Crystal, Space group, experimental value, Method, Mean atomic volume [Å³ per atom]
CrB-type zirconium monosilicide, -, volume 17.49 Å³/atom (diffraction), PBEsol, 17.2
NbMo2Cu, P4/mmm, -, HSE06, 15.1
orthorhombic ScPt2Zn, "Fmmm, no. 69", -, HSE06, 15.7
cubic YAgCuIn, "F-43m, no. 216", -, r2SCAN, 19.5